Compound & Symmetry & Case & Method & Remark & Result & measured \\
\hline
RuNb2TaN4 & P3m1 & - & DFT (PBEsol) & - & cell volume per atom 11 Å3/atom & - \\
TiY3N4 & Pm & - & DFT (PBEsol) & - & Debye temperature derived from elastic moduli 411.6 K & - \\
ordered Zr0.5Ti0.5S2Br1.5Cl0.5 & P1 & - & rVV10 & - & enthalpy of formation -1.3 eV per atom & - \\
A15 V3Ge & Pm-3n & +1.2% uniaxial strain along [110] & r2SCAN meta-GGA & - & electronic DOS in a window of about ±0.2 eV centered on the Fermi energy 1.385 states/eV per atom; strain energy 0.483 meV per atom; σ (uniaxial, tension positive) 1.625 GPa & - \\
tetragonal strontium acetylide & I4/mmm & -1.5% biaxial strain in the (001) plane & MACE-MPA-0+D3(BJ) (machine-learned potential) & - & cell volume per atom 18 Å3/atom & unstrained SrC2 (I4/mmm): volume 19.09 Å³/atom (diffraction) \\
Sr2CaAl3 & P4/mmm & on the lattice of Sr2CaMg3 & DFT (PBEsol) & - & product of resistivity and electron mean free path along the c direction 19.03 10⁻¹⁶ Ω m² & - \\
CsOsF6 (caesium hexafluoroosmate(V)) & R-3 & - & GAM & - & calculated band gap 1.7 eV & - \\
Zn3SeTe2 & P-4m2 & - & PET-MAD-S 1.6 (machine-learned potential) & - & cell volume per atom 27 Å3/atom & - \\
ordered Mg0.2Zn0.8O & C2/m & - & r2SCAN meta-GGA & - & CBM effective mass 0.25 m_0 & - \\
GaAl3As2PSb & Pm & - & MACE-MPA-0 (machine-learned potential) & - & G_VRH 32.07 GPa; VRH-averaged elastic modulus E 83.52 GPa; highest Γ-point phonon frequency of the simulation cell 380.8 cm⁻¹; mixing enthalpy with respect to Amm2 GaAl3As3Sb and Amm2 GaAl3P3Sb 1.816 meV per atom; VRH Poisson's ratio 0.302; empirically estimated Vickers hardness 4.842 GPa & - \\
Ga2Rh3Mo & P4/mmm & - & DFT (PBEsol) & - & B0 240 GPa & - \\
Ba2GaTaO6 & Fm-3m & - & HSE06 hybrid DFT & - & calculated Eg (direct) 5.577 eV; G_VRH 91.64 GPa; VRH-averaged elastic modulus E 233.4 GPa; C11 252.2 GPa; C12 131.8 GPa; C44 121.5 GPa & - \\
La2OSeF2 & R-3m & - & HSE06 hybrid DFT & - & cell length a 4.146 Å; cell parameter along the c axis 44.60 Å; density 6.163 g/cm³; average nearest-neighbor distance 2.517 Å & a = 4.181, c = 44.782 Å (single crystal, single-crystal X-ray diffraction) \\
Ta2O5 (ditantalum pentoxide) & Cmmm & +2.4% biaxial strain in the (010) plane, other dimensions held & DD-RSH-CAM & - & calculated Eg (direct) 4.741 eV & unstrained Ta2O5 (Amm2): band gap 4.0 eV (powder, diffuse reflectance) \\
ordered Cd0.75Zn0.25Te & Amm2 & +3% uniaxial strain along [100] & PBE0-1/3 & - & cell volume per atom 34 Å3/atom & - \\
SrAu3Zn2 & P6/mmm & - & rMS-RPBEl & doubtful: it includes the strain energy of another functional's geometry & enthalpy of formation -0.5 eV per atom & - \\
SnGe2C & R3m & +1% biaxial strain in the (0001) plane & PET-OMAD-S (machine-learned potential) & - & strain energy 2.381 meV per atom; half-trace of the in-plane stress tensor (compression negative) 1.977 GPa & - \\
Al5PtTaTi & P4/mmm & - & r2SCAN meta-GGA & - & enthalpy of formation -0.4 eV per atom & - \\
LuBr2I & Cmcm & - & DFT (PBEsol) & - & density 6.268 g/cm³; average nearest-neighbor distance 2.881 Å; cell length a 3.871 Å; b-axis lattice constant 14.00 Å; cell parameter along the c axis 9.030 Å; ⟨d⟩ from the Lu site to its 9 NNs 3.049 Å & - \\
ZnCd2CaTe4 & R3m & - & DFT (PBEsol) & - & cell volume per atom 34 Å3/atom & - \\
Cu2ScLaO2Te2 & P4mm & - & MACE-MPA-0 (machine-learned potential) & - & minimum optical phonon frequency ω_min at the Γ point (imaginary modes negative) 30.77 cm⁻¹ & - \\
Al6As5N & P31m & - & DFT (PBEsol) & - & cell volume per atom 20 Å3/atom & - \\
SrGeF6 & Fm-3m & -1.2% biaxial strain in the (111) plane & HSE06 hybrid DFT & - & calculated band gap 8.7 eV & - \\
TiY3B8 & P6/mmm & - & DFT (PBEsol) & - & C33 348.1 GPa; C44 180.8 GPa; highest Γ-point phonon frequency of the simulation cell 800.3 cm⁻¹; mixing enthalpy with respect to P6/mmm YB2 and P6/mmm TiB2 70.78 meV per atom; VRH Poisson's ratio 0.144; longitudinal wave velocity of the polycrystalline aggregate 9.029 km s⁻¹ & - \\